Computed values

According to LDA, the zirconium niobium oxide ZrNb3O8 [Pmmm, no. 47] has a density of states N(E) averaged over approximately E_F ± 0.4 eV of 0.491 states/eV per atom.
At the PBE level, an atomically thin sheet of ordered W0.5Mo0.5Se2 (under an in-plane biaxial strain of -2.4%) shows an electron affinity χ of 3.64 eV.
According to PBE, a sheet of BiSb3Se4Te2 (-0.8% biaxial strain in its plane) has an ionization potential (IP) of 5.55 eV.
According to MACE-MPA-0 (machine-learned potential), the bismuth iron aluminum oxide Bi2FeAlO6 [R3, no. 146] has a C44 of 41.17 GPa, a Poisson's ratio (Hill) of 0.299, a v_L (polycrystal) of 4.591 km/s, a shear sound speed (polycrystalline) of 2.456 km/s and a Debye characteristic temperature from elastic data of 353.3 K.
According to PBE, cesium strontium bromide (CsSrBr3) [Pnma, no. 62] (biaxial ε_∥ = +1%, (001) plane) has a total energy per atom referenced to zero strain of 0.502 meV/atom and an average in-plane normal stress (+ tensile, − compressive) of 0.221 GPa.
Measurements on WSSe (alloy, P63/mmc) find an optical gap of 1.77 eV (1 layer, micro-photoluminescence peak). At the optB88-vdW level, WSSe [P-3m1, no. 164] (biaxial ε_∥ = +2.4%, (0001) plane) shows a calculated direct gap E_g,dir of 1.435 eV.
At the MACE-MPA-0 (machine-learned potential) level, Cd2CaPSb [P3m1, no. 156] (remark: without LO-TO splitting) shows a highest-frequency Γ mode without LO–TO splitting of 194 cm⁻¹.
At the vdW-DF level, AsGa2Al5N8 [P-42m, no. 111] (remark: doubtful: it includes the strain energy of another functional's geometry) shows a ΔE_f of -0.98 eV per atom.
At the optB88-vdW level, RuCo intermetallic [R-3m, no. 166] (remark: not the ground state; doubtful) shows a magnetic moment of 0.45 μB/atom.
According to AM05, the cesium copper indium bromide Cs2CuInBr6 [I4/mmm, no. 139] has a calculated direct gap E_g,dir of 1.001 eV.
At the PBE0+D3(BJ) level, Mg3Cd2O5 [Immm] (+2% biaxial strain in the (001) plane) shows a calculated direct gap E_g,dir of 4.100 eV.
At the PBEsol level, ordered Ga0.5Al0.5As [P3m1, no. 156] (biaxial ε_∥ = -1%, (0001) plane) shows an atomic volume of 22.6 Å3/atom.
At the GW (G0W0 from PBE) level, Sc2InAlN4 [Pmmm] shows a calculated direct gap E_g,dir of 1.879 eV.
At the HSE06@PBE level, RbAu [Pm-3m] shows a calculated energy gap of 0.49 eV.
At the r2SCAN level, ω-tantalum shows a ⟨v_F⟩ of 4.821 10⁵ m/s.
At the PBE+D3(BJ) level, WMoN2Br2 [P-6m2] shows a ΔE_f of 0.23 eV per atom.
According to PBE, ordered Si0.5Sn0.5 [R3m, no. 160] has an atomic volume of 27.9 Å3/atom.
At the PET-OMAD-S (machine-learned potential) level, Ruddlesden–Popper Ti2Sr3O7 (biaxial ε_∥ = +2%, (001) plane) shows a total energy per atom referenced to zero strain of 8.875 meV/atom and an average in-plane normal stress (+ tensile, − compressive) of 5.335 GPa.
According to HSE06@PBE, an atomically thin sheet of Pt3TeSSe4 (uniaxial strain ε_xx = +1.6%, x ∥ shortest lattice vector) (remark: doubtful) has an ionization potential (IP) of 6.15 eV.
At the MACE-MPA-0 (machine-learned potential) level, Ca4PBiO [I4mm, no. 107] shows a ΔE_f of -1.63 eV per atom.
According to PET-MAD-S 1.6 (machine-learned potential), the tantalum niobium carbide TaNb2C3 [P-6m2, no. 187] (biaxial ε_∥ = +2.4%, (0001) plane) has an atomic volume of 13.7 Å3/atom.
According to Stillinger-Weber (force field), zinc sulfide (ZnS) [P3m1, no. 156] (uniaxially strained by +0.8% along [1-100]) has a total energy per atom referenced to zero strain of 0.234 meV/atom and a stress along the uniaxial loading direction (positive for tension) of 0.473 GPa.
At the PBEsol level, Ga3AgSn intermetallic [R3m, no. 160] shows an atomic volume of 19.4 Å3/atom.
At the MACE-MPA-0 (machine-learned potential) level, PbSi3C2Ge2 [Cm, no. 8] shows a minimum optical phonon frequency ω_min at the Γ point (imaginary modes negative) of 41.04 cm⁻¹.
When CuCl (P63mc) is measured, a = 3.91, c = 6.42 Å (high-temperature form, above 412 C). At the PBEsol level, wurtzite copper(I) chloride [P6_3mc, no. 186] shows an average nearest-neighbor distance ⟨d_NN⟩ of 2.271 Å, a unit-cell parameter a of 3.709 Å, a length of lattice vector c of 6.180 Å and a Cu-site bond length averaged over the 4 nearest neighbours of 2.287 Å.
At the r2SCAN level, the indium gallium aluminum antimonide InGa4AlSb6 [Cm, no. 8] (biaxial ε_∥ = +3%, (001) plane) shows a total energy per atom referenced to zero strain of 15.20 meV/atom and an average in-plane normal stress (+ tensile, − compressive) of 2.622 GPa.
At the PBE+U level, NiCsBF6 [Imma, no. 74] shows a unit-cell parameter a of 6.857 Å, a b of 7.061 Å and a length of lattice vector c of 9.638 Å.
According to EAM (force field), B2 NiAl [Pm-3m] (-1% biaxial strain in the (110) plane) has a total energy per atom referenced to zero strain of 2.388 meV/atom and an average in-plane normal stress (+ tensile, − compressive) of -3.460 GPa.
According to PBEsol, CuAlTi2O6 [R3] (remark: doubtful) has an electron effective mass of 2.96 mₑ.
At the PBE level, La2ScFeO6 [P4/mmm] (at 9 GPa) shows a relative volume variation of -4.831 %.
According to MACE-MPA-0 (machine-learned potential), Si4GeC3 [P-43m] (+2% uniaxial strain along [111]) has a total energy per atom referenced to zero strain of 4.027 meV/atom and a stress along the uniaxial loading direction (positive for tension) of 5.033 GPa.
At the LDA level, the potassium scandium lead oxide KScPb2O6 [Amm2, no. 38] (remark: doubtful) shows a density of states N(E) averaged over approximately E_F ± 0.2 eV of 0.044 states/eV per atom.